Simulation summary

- AsBi3Se2Te4 (Imm2, no. 44): r2SCAN volume 30 Å³ per atom
- CdZn2Te3 (Cmc2_1, no. 36): PBEsol volume 30 Å³ per atom
- GaPt2Sc3 (Immm, no. 71), under biaxial strain of +1% in the (010) plane: SevenNet-0 (machine-learned potential) volume 19 Å³ per atom
- C4N5S3 (P-1, no. 2), at 2 GPa: r2SCAN+D3(BJ) volume 12 Å³ per atom; vs experiment: C4N5S3 (P-1) at ambient pressure: volume 14.26 Å³/atom (293 K, diffraction)
- Co4AsP3Se4 (Cm, no. 8): PBEsol volume 15 Å³ per atom
- YAgRb2F6 (Fm-3m, no. 225): SCAN+rVV10 volume 18 Å³ per atom
- C11H24Cl6Al2Te2 (P-1, no. 2): rVV10 volume 13 Å³ per atom
- TlWF6 (R-3, no. 148): MS-B86bl volume 27 Å³ per atom
- CdSrRb2P2 (P-4m2, no. 115): WC volume 30 Å³ per atom
- Ag3SeH (Pm-3m, no. 221): PET-MAD-S 1.6 (machine-learned potential) volume 16 Å³ per atom
- Cu2NiCo3 (P4mm, no. 99), under biaxial strain of +0.5% in the (001) plane: EAM (force field) volume 11 Å³ per atom
- Al4Ni2CuMn (P4/mmm, no. 123): r2SCAN volume 12 Å³ per atom